## Nb<sub>2</sub>YB<sub>6</sub>(10-10) slab in P6/mmm, 18.8 Å thick
HISS results
computed band-gap energy: 0.00 eV

## MgTi2Ir2, (101) film, about 11 Å thick (on the ordered crystal's own axes), with Co for the outermost Ir
DFT-PBEsol results
computed band-gap energy: 0.00 eV

## In<sub>7</sub>Au<sub>2</sub>Ba<sub>3</sub> in R-3m
DFT-PBEsol results
computed band-gap energy: 0.00 eV

## OsRb<sub>2</sub>Cl<sub>4</sub>Br<sub>2</sub> in I4/mmm
DFT-HSE06 results
computed band-gap energy: 0.00 eV

## TaCa<sub>2</sub>Na<sub>3</sub>O<sub>6</sub>(0 0 1) slab in Fddd, 14.6 Å thick
HSEsol results
computed band-gap energy: 3.89 eV

## CoMoP in Pnma
DFT (LDA) results
computed band-gap energy: 0.00 eV

## Zr<sub>4</sub>Hf<sub>2</sub>Sc(11-20) slab in R-3m, 7.9 Å thick
DFT-r2SCAN results
computed band-gap energy: 0.00 eV

## Cd<sub>2</sub>MgSSe<sub>2</sub>(0 1 0) slab in Imm2, 12.6 Å thick
GW (G0W0@PBEsol) results
computed band-gap energy: 2.93 eV

## ordered Ge<sub>2</sub>ZnO<sub>2</sub>Br<sub>1.5</sub>Cl<sub>0.5</sub> in P1
DFT-HSE06 results
computed band-gap energy: 3.28 eV

## ordered In<sub>0.8</sub>Ga<sub>0.2</sub>As(1 0 0) slab in I-4, 14.2 Å thick
HISS results
computed band-gap energy: 1.44 eV
observed: In0.8Ga0.2As (alloy, zinc blende, F-43m): band gap = 0.51 eV (film, 300 K, photoluminescence)

## NbWB in Cmcm
MGGAC results
computed band-gap energy: 0.00 eV

## PbSnS2 in P-3m1, (10-10) surface, 8.3 Å film
HISS results
remark: doubtful: the cells may differ in a second way, such as a distortion that only some of them made, so their differences needn't come from the stated change
computed band-gap energy: 0.87 eV
observed: bulk PbSnS2 (Pnma): optical gap = 1.05 eV

## MgSc3In2 in P-3m1, (10-10) surface, 4.3 Å film
DFT-HSE06 results
computed band-gap energy: 0.00 eV

## AlIn<sub>3</sub>N<sub>2</sub>AsP in P1
SOGGA results
computed band-gap energy: 0.00 eV

## SnCoHf<sub>2</sub>(1 0 0) slab in P2<sub>1</sub>/m, 5.4 Å thick
optB88-vdW results
computed band-gap energy: 0.00 eV

## ZnSr<sub>2</sub>Ba in P4/mmm
DFT-HSE06 results
computed band-gap energy: 0.00 eV